{"compound": "Bi2TeSe2", "space_group": "#12", "system": "nanosheet, 1 layer", "method": "PBE+D3(BJ)", "computed lowest direct bandgap [eV]": 1.237, "observed": "bulk Bi2TeSe2 (alloy, R-3m): band gap 0.25 eV (ARPES at 10-80 K)"}
{"compound": "MnSnO3", "space_group": "R3c", "system": "Ge substituting for Sn, 1 in 8", "method": "GGA-PBEsol", "a-axis length [Å]": 5.333, "c [Å]": 13.98, "average distance from the dopant site to its 6 nearest neighbors [Å]": 1.964, "relative change in volume per atom [%]": -1.766}